First-principles data

NbB [Pnma] / DFT (r2SCAN) / volume 11.4 A^3/atom [experiment: NbB (Cmcm): volume = 11.39 Å³/atom (diffraction)]
tetragonal TlNi6Ta [P4/mmm, tetragonal] / r2SCAN+rVV10 / volume 12.4 A^3/atom
monoclinic TiNbSiGe3 [C2, monoclinic] / rev-vdW-DF2 / D(E) averaged from about 0.2 eV below to about 0.2 eV above EF 0.332 states/eV per atom
Cu3AsS4 [P-43m], +2% uniaxial strain along [110] / DFT-PBEsol (remark: without LO-TO splitting) / maximum zone-center phonon frequency (no LO-TO splitting) 328 cm^-1
antiperovskite Co4N, +2% uniaxial strain along [111], other dimensions held / PET-OMat-S (machine-learned potential) / lowest zone-centre optic mode frequency (negative when imaginary) 100.0 cm^-1
orthorhombic Be2PN3 [Cmc2_1, orthorhombic] / PET-OMAD-S (machine-learned potential) / volume 7.8 A^3/atom
CuNb3O8 [C2/c] / DFT-PBEsol / volume 11.4 A^3/atom [experiment: CuNb3O8 (P21/c): volume = 11.67 Å³/atom (diffraction)]
monoclinic ordered SrMgPtSi1.5Ge0.5 [C2, monoclinic] / DFT (r2SCAN) / lowest zone-centre optic mode frequency (negative when imaginary) 71.34 cm^-1